Task: estimate the r2SCAN+U result for Cs2NiCoO4 in C2.
Answer: volume 18 Å³/atom

Q: What does HSE06+D3 give for Rh2Te6O15 in R-3, #148?
A: The volume is 14 Å³/atom.

Task: estimate the r2SCAN+rVV10 result for TiNi3Te5 in P-1, #2.
Answer: volume 22 Å³/atom

Task: estimate the DFT-r2SCAN result for MoHfC2 in R3m, #160.
Answer: volume 11 Å³/atom

Task: estimate the DFT-r2SCAN result for TiPd2PbO5 in Pmma, #51.
Answer: volume 13 Å³/atom

Q: What does DFT-r2SCAN give for HfAlC in P3?
A: The volume is 14 Å³/atom.

Task: estimate the DFT-r2SCAN result for Al3Mn4Si5 in C2, #5.
Answer: volume 12 Å³/atom

Experimentally, Ni2P (P-62m) has a volume of 11.17 Å³/atom (diffraction).
Q: What does r2SCAN+rVV10 give for Ni2P in P-62m?
A: The volume is 11 Å³/atom.